Compound  Symmetry  Case  Method  Remark  Result  experiment
B27 FeB  -  -  vdW-DF-cx  -  density of states within about 0.2 eV of the Fermi level 0.809 states/eV per atom  -
wurtzite AlSb  P6<sub>3</sub>mc, No. 186  under biaxial strain of -0.75% in the (0001) plane  MACE-MPA-0+D3(BJ) (machine-learned potential)  -  volume 29 Å³ per atom  unstrained AlSb (F-43m): volume 28.86 Å³/atom (diffraction)
GeSi<sub>2</sub>  Cm, No. 8  -  B3LYP  doubtful: the step to a band edge, which was taken from another method's bands, may not hold here  calculated smallest direct gap 1.492 eV  -
RuCo intermetallic  Pm-3m, No. 221  -  r²SCAN  doubtful  volume 13 Å³ per atom  -
BaMnSb<sub>2</sub> (barium manganese antimonide)  I4/mmm, No. 139  uniaxial strain ∥ [110]: +0.5%  GGA-PBEsol  -  lattice constant a 4.394 Å; lattice constant c 24.05 Å; density 6.232 g/cm³; mean distance to the nearest neighbour 3.001 Å; shortest distance from Ba to its first shell of neighbours 3.534 Å; longest distance from Ba to its first shell of neighbours 3.918 Å  unstrained BaMnSb2 (I4/mmm): a = 4.53, c = 24.34 Å (diffraction)
Cd<sub>5</sub>ZnS<sub>5</sub>Se  P2, No. 3  -  LDA  -  mean electron mass 0.09 electron masses  -
CuNb intermetallic  Cmcm, No. 63  -  AM05  doubtful  mean Fermi velocity 3.387 10⁵ m/s  -
cubic SrTiO3  Pm-3m  -0.75% biaxial strain in the (111) plane  GGA-PBEsol  -  lattice constant a 3.883 Å; density 5.205 g/cm³; mean distance to the nearest neighbour 2.100 Å; shortest distance from Sr to its first shell of neighbours 2.734 Å; longest distance from Sr to its first shell of neighbours 2.757 Å; strain normal to the (111) plane 0.499 %  unstrained SrTiO3 (Pm-3m): density 5.11 g/cm³ (theoretical full density); unstrained SrTiO3 (cubic, Pm-3m): a = 3.9 Å
TiSiO4  F-43m  on the lattice of SnSiO4  MACE-MPA-0 (machine-learned potential)  -  longitudinal speed of sound in a polycrystal 7.965 km/s; transverse speed of sound in a polycrystal 4.130 km/s; elastic Debye temperature 484.4 K  -
TaTe2  -  sheet  PET-OMat-S (machine-learned potential)  -  mean in-plane Young's modulus of the sheet 39.96 N/m  -
wurtzite CdTe  -  uniaxial strain ∥ [0001]: -1.5%  PW91  -  calculated band gap 0.6 eV  CdTe (P63mc): band gap 1.47 eV (film, UV-Vis absorption)
B<sub>2</sub>AsSb  P-4m2, No. 115  -  PBE+D4  -  volume 16 Å³ per atom  -